Calculated properties

- NbTiCSi (P4/mmm, no. 123), pressurized to 4.5 GPa: r2SCAN meta-GGA average DOS within approximately ±0.2 eV of the Fermi level 0.416 states/eV per atom, mean Fermi velocity ⟨vF⟩ 5.309 10⁵ m/s
- SmCo2Al3 (P6/mmm, no. 191), (0001) biaxial strain, ε = +1%: DFT (PBEsol) cell length a 5.436 angstrom, c lattice constant 3.739 angstrom, calculated density 6.059 g/cm^3, average nearest-neighbor distance ⟨dNN⟩ 2.557 angstrom, minimum first-shell coordination distance d_min of Co 2.441 angstrom, maximum first-shell bond length around cobalt 2.441 angstrom
- BaCaSn2O6 (P4/mmm): MACE-MPA-0 (machine-learned potential) elastic stiffness constant C44 69.53 GPa, Poisson's ratio from the Hill-averaged bulk and shear moduli 0.262, polycrystalline P-wave velocity 6.417 km s⁻¹, transverse wave speed cT in a polycrystalline solid 3.642 km s⁻¹, elastic Debye temperature θD 499.7 K
- Cd3SeTe2 (I-4m2), +1.6% biaxial strain in the (001) plane, other dimensions held: DFT (PBEsol) E_strained − E_unstrained 4.114 meV atom⁻¹, mean biaxial stress (tension positive) 1.430 GPa
- CsCl-type RbBr (Pm-3m): PBE0 theoretical band-gap energy 6.00 eV [measured: RbBr (NaCl structure, Fm-3m): band gap 7.2 eV]
- ZrTa7Si8 (Pmmm, no. 47): DFT (PBE) average DOS within approximately ±0.4 eV of the Fermi level 0.403 states/eV per atom
- Hf3Ti2N5 (R-3m, no. 166), (0001) biaxial strain, ε = -2.4%: DFT (PBE) mean atomic volume 10.6 Å^3/atom
- SrNiOS (Pmmm): DFT (PBE) calculated density 4.425 g/cm^3, average nearest-neighbor distance ⟨dNN⟩ 2.257 angstrom, cell length a 3.928 angstrom, b lattice parameter 4.118 angstrom, c lattice constant 4.509 angstrom, avg. NN distance at the Ni site (4 neighbors) 2.109 angstrom
- PbGe3S4 (Cm, no. 8): DFT (PBEsol) mean atomic volume 21.1 Å^3/atom
- Pb5C4Ge (R3m, no. 160), pressurized to 1.5 GPa: PW91 average DOS within approximately ±0.2 eV of the Fermi level 0.191 states/eV per atom
- FeNbTe2Se2 (P-6m2): r2SCAN meta-GGA magnetic moment per atom 0.58 μ_B/atom
- Al2HfCN2 (I4/mmm, no. 139): AM05 (remark: doubtful: it includes the strain energy of another functional's geometry) E_f -1.09 eV per atom
- hexagonal close-packed Ag, (10-10) biaxial strain, ε = -1.2%: optB88-vdW mean atomic volume 17.4 Å^3/atom [measured: unstrained Ag (P63/mmc): volume 17.81 Å³/atom (diffraction)]
- SnGe3S4 (Pm), -1% uniaxial strain along [100]: optB88-vdW theoretical smallest direct gap 0.428 eV [measured: Ge0.75Sn0.25S (Pnma): smallest direct gap 1.43 eV (nanostructure, diffuse reflectance)]
- α-MgH2, pressurized to 4 GPa: PBE0 theoretical smallest direct gap 6.682 eV
- SnTe, sheet, +1.5% uniaxial strain in its plane, at right angles to a shortest lattice vector, other dimensions held: DFT (PBEsol) (remark: doubtful: the k-points may have missed a band edge, or a crossing of bands) E_vac − E_VBM 4.10 eV
- MnAu2 (I4/mmm, no. 139), (001) in-plane biaxial strain of +2.4%, no out-of-plane cell relaxation: DFT (PBEsol) average nearest-neighbor distance ⟨dNN⟩ 2.792 angstrom, minimum first-shell coordination distance d_min of Au 2.792 angstrom, maximum first-shell bond length around gold 2.929 angstrom
- MgScYO4 (Aem2, no. 39): DFT (PBE) CBM effective mass 1.13 m_e
- YNbO4 (P21, no. 4), +0.75% uniaxial strain parallel to [001]: DFT (PBEsol) mean atomic volume 11.8 Å^3/atom [measured: unstrained YNbO4 (C2/c): volume 12.36 Å³/atom (diffraction)]
- rock-salt SrS (Fm-3m): DFT-LDA CBM effective mass 0.41 m_e
- Pb2HfRuO6 (Fm-3m, no. 225), +2.25% uniaxial strain parallel to [110]: DFT (PBE) mean atomic volume 13.5 Å^3/atom
- MoVSn2Se8 (P2/m, no. 10): r2SCAN meta-GGA average DOS within approximately ±0.4 eV of the Fermi level 0.534 states/eV per atom
- GaN: GW (G0W0@PBE) theoretical band-gap energy 2.93 eV [measured: band gap 3.42 eV (wurtzite)]
- YGa4N5 (R-3m): DFT (PBE) theoretical band-gap energy 0.61 eV
- Hf3VAlSi3 (Pm, no. 6): PET-OMAD-S (machine-learned potential) E_f -0.64 eV per atom
- 2H-SiC (P63mc, no. 186), wurtzite starting geometry: PET-OMAD-S (machine-learned potential) bulk modulus 213 GPa [measured: SiC (β, F-43m): bulk modulus 220 GPa]
- CdMnTe2 (P3m1, no. 156): DFT (PBE) (remark: not the ground state) CBM effective mass 1.18 m_e
- NbTiCo4 (F-43m, no. 216): r2SCAN meta-GGA magnetic moment per atom 0.89 μ_B/atom
- Sn2Ge2SeTe3 (Pm, no. 6), (001) biaxial strain, ε = +1%: r2SCAN+rVV10 (remark: doubtful: two programs disagree under rev-vdW-DF2) theoretical band-gap energy 0.64 eV
- Ca3SSe2 (P-6m2): PET-OMat-S+D3(BJ) (machine-learned potential) bulk modulus 55 GPa
- VSiC2 (P3m1, no. 156): MACE-MPA-0 (machine-learned potential) elastic stiffness constant C44 63.44 GPa
- NbZn2 (Fd-3m, no. 227), in the ZrZn2 lattice: DFT (PBEsol) average DOS within approximately ±0.2 eV of the Fermi level 0.432 states/eV per atom